GGA-PBE run on (110)-oriented zinc-blende BAs surface, 5.1 Å thick finished: surface energy σ = 1.49 J/m²
LDA run on ordered Sn0.125Si0.375Ge0.5 [P3m1], P incorporated on the Ge sublattice (site 2 of 4), 1/16 substitution finished: a-axis lattice constant = 3.965 Å, c-axis lattice parameter = 13.09 Å, mean distance between the dopant and its 4 nearest neighbours = 2.493 Å, relative change in mean atomic volume = -0.532 %
vdW-DF2 run on Ga2Al2Se3S [P3m1] finished: theoretical max. energy gap near EF = 1.349 eV, theoretical HOMO-LUMO energy gap ΔEHL = 1.349 eV
r²SCAN+D3(BJ) run on Cd2AsPSe6 [R3], sheet, 4 layers finished: theoretical Eg^dir = 1.343 eV
GGA-PBEsol run on (110)-oriented TiSnSe4 surface [Imma], 10.4 Å thick finished: ionization potential (IP) = 5.73 eV
PBE0@PBE run on BN [P-6m2], isolated sheet, 5-layer-thick film finished: theoretical energy gap = 6.45 eV [lab value: BN (P-6m2): optical gap 6.15 eV (nanostructure, 1 layer, 4 K, deep-UV reflectance contrast)]
GGA-PBEsol run on Au3Ag3In2 [P2], neutral Ag-site vacancy (site 1 of 3), 32 atoms per supercell, pure elements as reference finished: formation energy = 0.49 eV
GGA-PBEsol run on (11-20)-oriented B3N2P surface [P3m1], 8.3 Å thick finished: electronic DOS in a window of about ±0.2 eV centered on the Fermi energy = 0.042 states/eV per atom
GGA-PBEsol run on (010)-oriented RuCuBC surface [Amm2], 3.5 Å thick finished: mean NN distance = 1.870 Å, slab thickness d between the centres of the outermost atoms = 1.874 Å, minimum interatomic distance = 1.606 Å
rVV10 run on WMoO6 [Pmn21] finished: me* = 0.83 m₀
MACE-MPA-0 (machine-learned potential) run on ZnCdC2O6 [R-3], neutral Zn-on-Cd antisite defect, 40 atoms per supercell, pure elements as reference finished: formation energy = -0.05 eV
RPBE run on (110)-oriented NiSi2 surface [Fm-3m], 11.5 Å thick (remark: doubtful: it includes the strain energy of another functional's geometry) finished: surface energy σ = 0.84 J/m²
PET-OMAD-S (machine-learned potential) run on AlB2 [P6/mmm] finished: formation enthalpy = -0.04 eV atom⁻¹ [lab value: formation enthalpy -67 kJ/mol, or -0.231 eV/atom (hexagonal)]
r²SCAN run on (11-20)-oriented PdPtF6 surface [R-3], 5.3 Å thick (remark: doubtful: it includes the strain energy of another functional's geometry) finished: surface energy σ = 0.79 J/m²
HSE06@PBE run on rhombohedral MoS2, isolated sheet, 4-layer-thick film finished: theoretical Eg^dir = 2.202 eV
GGA-PBEsol run on Ag3Zn3CdSn [Pmm2], Sb substituting for Sn, 1 in 4 finished: a-axis lattice constant = 3.145 Å, lattice parameter b = 8.345 Å, c-axis lattice parameter = 5.464 Å, mean distance between the dopant and its 14 nearest neighbours = 3.172 Å, relative change in mean atomic volume = 0.539 %
LDA run on ordered PtGe0.5Si0.5 [Pmma] (remark: doubtful: it includes the strain energy of another functional's geometry) finished: formation enthalpy = -0.48 eV atom⁻¹
SevenNet-0 (machine-learned potential) run on FeNiCr2O8, isolated sheet finished: enthalpy of mixing from the two-dimensional end members NiCrO4 and FeCrO4 of the same structure type = 1.431 meV/atom
optB88-vdW run on ordered MoS0.5Te1.5 [Pmc2_1], isolated sheet, 2-layer-thick film (remark: doubtful) finished: ionization potential (IP) = 4.38 eV
PBE+D3(BJ) run on Pt4Se5Te3 [P3m1], As substituting for Te (site 1 of 3), 1 in 9 finished: energy of substitution = 0.19 eV
PET-OMat-S (machine-learned potential) run on (11-20)-oriented ZnSnN2 surface [R3m], 6.8 Å thick finished: surface energy σ = 1.21 J/m²
GGA-PBE run on rock-salt TiN [Fm-3m] finished: electronic DOS in a window of about ±0.4 eV centered on the Fermi energy = 0.425 states/eV per atom
r²SCAN run on NbSi2C3 [P3m1], P incorporated on the C sublattice (next to 1 Nb and 3 Si), 1/12 substitution finished: electronic DOS in a window of about ±0.4 eV centered on the Fermi energy = 0.282 states/eV per atom
r²SCAN run on (11-20)-oriented Al2AsBi surface [R3m], 8.6 Å thick finished: ionization potential (IP) = 4.91 eV